Computed values

* HfGeSiO6 in P2: MACE-MPA-0 (machine-learned potential) lowest ω_opt(Γ) (< 0 if imaginary) -73.71 cm-1
* PdAu2In3 in Cmmm: PET-OMAD-S (machine-learned potential) (remark: doubtful: it relaxed to a cell whose proportions differ from the given one's by over 8%) incompressibility 72 GPa
* trigonal Al2As2GaN in P3m1: PET-OMAD-S (machine-learned potential) G_H 32.92 GPa, Young's modulus (Voigt–Reuss–Hill average) 87.62 GPa, elastic stiffness constant C11 122.7 GPa, elastic stiffness constant C12 70.53 GPa, elastic stiffness constant C13 53.30 GPa, elastic stiffness constant C33 182.2 GPa
* GeO2 in Fm-3m: GGA-PBEsol atomic volume 9.1 Å³ per atom; vs observed: GeO2 (P42/mnm): volume 9.21 Å³/atom (diffraction)
* NiO in R-3m, -1.5% uniaxial strain along [11-20]: PET-OMat-S (machine-learned potential) E_strained − E_unstrained 1.533 meV per atom, tension-positive uniaxial stress -3.461 GPa
* ZnCd3O4 in P-43m, -0.5% biaxial strain in the (111) plane: PET-OMat-S (machine-learned potential) E_strained − E_unstrained 0.396 meV per atom, average in-plane normal stress (+ tensile, − compressive) -0.786 GPa
* rhombohedral AsBInSb in R3m: PET-MAD-S 1.6 (machine-learned potential) elastic stiffness constant C11 135.7 GPa, elastic stiffness constant C12 56.96 GPa, elastic stiffness constant C13 7.50 GPa, elastic stiffness constant C33 66.39 GPa, elastic stiffness constant C44 -4.83 GPa
* trigonal AgCuInSn in P3m1: MACE-MPA-0 (machine-learned potential) atomic volume 22.5 Å³ per atom
* rhombohedral Se3SnZr in R3m: SevenNet-l3i5 (machine-learned potential) (remark: without LO-TO splitting) top zone-centre optical mode 214 cm-1
* orthorhombic C2GeO6 in C222: MACE-MPA-0 (machine-learned potential) atomic volume 10.8 Å³ per atom
* orthorhombic Nb2Si4TaTi in Pmm2, -2% [100] uniaxial strain: GGA-PBE average DOS within approximately ±0.2 eV of the Fermi level 0.437 states/eV per atom
* monoclinic TaTe8Zr3 in P2/m: GGA-PBE (remark: doubtful: the average over energy may be far from the value at the Fermi level itself, and can even change the other way) average DOS within approximately ±0.4 eV of the Fermi level 0.423 states/eV per atom
* trigonal IPZn2 in P3m1: GGA-PBE atomic volume 27.9 Å³ per atom
* Ga4PAs2Sb in Amm2: GGA-PBE atomic volume 24.5 Å³ per atom
* rhombohedral Ag2GaLi4Zn in R3m: MACE-MPA-0 (machine-learned potential) G_H 20.69 GPa, Young's modulus (Voigt–Reuss–Hill average) 53.57 GPa, elastic stiffness constant C11 86.40 GPa, elastic stiffness constant C12 27.93 GPa, elastic stiffness constant C13 17.00 GPa, elastic stiffness constant C33 94.53 GPa
* cubic IrPd2Ti in Fm-3m: PET-OMAD-S (machine-learned potential) E_form -0.24 eV/atom